At the r²SCAN+D3(BJ) level, Ga2In2Se3Te (Pm, No. 6) shows a length of lattice vector a of 6.838 Å, a unit-cell edge length b of 3.967 Å, a c-axis lattice parameter of 16.81 Å, a ρ of 5.344 g cm⁻³, a mean nearest-neighbor separation of 2.580 Å and a lattice angle β of the conventional cell of 90.88 deg. According to r2SCAN meta-GGA, arsenic substituting for sulfur (As_S) (site 3 of 6) in Cd2MgS6Zn3 (P3m1, No. 156) (1/24 substitution) has a length of lattice vector a of 3.939 Å, a c-axis lattice parameter of 19.67 Å, a mean distance between the dopant and its 4 nearest neighbours of 2.516 Å and a relative change in mean atomic volume of 0.434 %. At the r2SCAN meta-GGA level, Co substituting for Cr in VCr2Mn3 (P4/mmm) (1 in 8) (remark: doubtful: the cells may be in different spin or electronic states, so their differences needn't come from the stated change) shows a length of lattice vector a of 3.012 Å, a c-axis lattice parameter of 9.032 Å, a mean distance between the dopant and its 8 nearest neighbours of 2.582 Å and a relative change in mean atomic volume of 22.59 %. At the r2SCAN meta-GGA level, K2Te3 (Pnma, No. 62) shows a length of lattice vector a of 16.28 Å, a unit-cell edge length b of 10.17 Å and a c-axis lattice parameter of 4.691 Å. When K2Te3 (Pnma) is measured, a = 15.938, b = 10.097, c = 4.686 Å (diffraction, on the paper's own axes). According to r2SCAN meta-GGA, oxygen substituting for nitrogen (O_N) in InMgNSc2 (P4/mmm, No. 123) (1/8 substitution) has a length of lattice vector a of 4.447 Å, a c-axis lattice parameter of 4.352 Å, a mean distance between the dopant and its 6 nearest neighbours of 2.243 Å and a relative change in mean atomic volume of -0.053 %. At the r2SCAN meta-GGA level, MoO6TiV2 (R3, No. 146) (remark: doubtful) shows a length of lattice vector a of 5.033 Å and a c-axis lattice parameter of 14.33 Å. At the r2SCAN meta-GGA level, chlorine substituting for iodine (Cl_I) (2-fold site) in CaCs2I4 (I4/mmm, No. 139) (1/20 substitution) shows a length of lattice vector a of 6.167 Å, a c-axis lattice parameter of 19.01 Å, an avg. dopant–NN distance of 2.627 Å and a relative change in mean atomic volume of -0.303 %. According to r2SCAN meta-GGA, Mg3Ru2Y4 (P2/m, No. 10) has a length of lattice vector a of 7.374 Å, a unit-cell edge length b of 3.983 Å, a c-axis lattice parameter of 8.167 Å, a ρ of 4.639 g cm⁻³, a mean nearest-neighbor separation of 2.769 Å and a lattice angle β of the conventional cell of 109.7 deg.